Compound  Space group  Case  Theory  V/N [Å^3/atom]  experiment
Mn2IrPt  P4/mmm  -  r2SCAN  14.2  -
Y3BiO6  P21  -  r2SCAN+rVV10  15.2  -
Mg2WSe5  Pnnm  -  r2SCAN+rVV10  30.1  -
Sc2SeS2  C2/m  -  r2SCAN+rVV10  21.9  -
SeO2  P21/m  NSP calculation  r2SCAN+rVV10  15.4  SeO2 (P42/mbc): volume 14.75 Å³/atom (286 K, diffraction)
MoPt3P5  P-3  -  r2SCAN+rVV10  16.1  -
Mg12Bi7Sb  R-3  -  r2SCAN  31.4  -
CdSc2S4  Imma  -  r2SCAN  21.3  -
Cr7Ge  C2/m  -  r2SCAN  13.6  -
Ru2Ge  Pnma  -  r2SCAN  13.8  -
BiCuNi2O6  R3  -  r2SCAN+U+rVV10  10.6  -
Sr3NiPd8  R3m  -  PBEsol  18.5  -
KNaTiF6  Pna21  -  r2SCAN  15.0  -
Ge3S5  C2/c  -  r2SCAN+rVV10  24.4  -
LiZr8CoPd8Pb8  P-42m  -  r2SCAN  21.0  -
Ag3CoF6  R-3m  -  r2SCAN  13.7  -